orthorhombic HgBr₂ in Cmc2₁, under an applied pressure of 4.5 GPa | r2SCAN+D3(BJ) (remark: doubtful) | cell parameter along the b axis 6.796 Å | (V − V0)/V0 -19.31 %; vs measured: HgBr2 (Cmc21): a = 4.628, b = 6.802, c = 12.476 Å (on the paper's own axes)